First-principles data

Compound & Space group & System & experimental value & Theory & Remark & Result \\
\hline
ordered Hf$_{0.25}$Zr$_{0.75}$Sb$_{0.5}$As$_{0.5}$ & P3m1, trigonal & - & - & DFT-HSE06 & - & theoretical band-gap energy 0.0 eV \\
ordered K$_{2}$CuAs$_{0.5}$Sb$_{0.5}$ & Amm2, orthorhombic & - & - & DFT (LDA) & - & reciprocal of the direction-averaged inverse hole effective mass 1.359 m0 \\
tetradymite (Bi$_{2}$Te$_{2}$S) & - & - & band gap = 0.22 eV (polycrystal, from the Seebeck coefficient against temperature) & HLE17 & - & theoretical smallest direct gap 0.788 eV \\
Ir$_{3}$Co$_{5}$ & Pmm2, orthorhombic & - & - & PBEsol+DMFT & - & theoretical band-gap energy 0.0 eV \\
YIn3B4O12 & R32 & at 16 GPa & - & DFT-HSE06 & - & theoretical band-gap energy 5.9 eV \\
Ru$_{2}$Co$_{3}$Rh & Pmm2, orthorhombic & - & - & MACE-MPA-0 (machine-learned potential) & - & Hill-averaged shear modulus G$_{H}$ 128.4 GPa; polycrystalline Young's modulus (Hill) 326.3 GPa; Voigt-Reuss-Hill Poisson ratio ν$_{VRH}$ 0.271; longitudinal sound velocity v$_{l}$ (polycrystalline) 6.233 km s⁻¹; polycrystalline transverse sound velocity 3.494 km s⁻¹; Debye temperature from elastic constants 496.5 K \\
FePdMn$_{2}$N & P4/mmm, tetragonal & - & - & PBEsol+DMFT & - & largest persistent d-electron local moment in the paramagnet 3.218 Bohr magnetons; highest instantaneous on-site magnetic moment of the d electrons 3.458 Bohr magnetons \\
BaCF & C2/m, monoclinic & - & - & DFT-r2SCAN & - & a 7.710 Å; b-axis lattice constant 4.378 Å; cell parameter along the c axis 7.652 Å; crystallographic density D$_{x}$ 4.345 g/cm³; average nearest-neighbor distance 2.186 Å; β (conventional cell) 94.81 ° \\
NaCuHgSiS$_{4}$ & I$\bar{4}$, tetragonal & - & - & mBEEF & - & average electron effective mass 0.25 m0 \\
La6As2P3Te & C2/m & - & - & DFT-r2SCAN & - & near-Fermi-level density of states (DOS, window half-width ≈ 0.4 eV) 0.234 states/eV per atom; Hill-averaged shear modulus G$_{H}$ 43.04 GPa; polycrystalline Young's modulus (Hill) 107.5 GPa; Voigt-Reuss-Hill Poisson ratio ν$_{VRH}$ 0.249; longitudinal sound velocity v$_{l}$ (polycrystalline) 4.772 km s⁻¹; polycrystalline transverse sound velocity 2.760 km s⁻¹ \\
VIrRhCo & Pmmm, orthorhombic & under 8 GPa pressure & - & DFT-PBEsol & - & near-Fermi-level density of states (DOS, window half-width ≈ 0.2 eV) 0.589 states/eV per atom; Fermi velocity averaged over the Fermi surface 4.257 10⁵ m/s \\
Mn$_{4}$Fe$_{2}$PbGa & P$\bar{4}$m2, tetragonal & - & - & PBEsol+DMFT & not the ground state & largest persistent d-electron local moment in the paramagnet 2.891 Bohr magnetons; highest instantaneous on-site magnetic moment of the d electrons 3.205 Bohr magnetons \\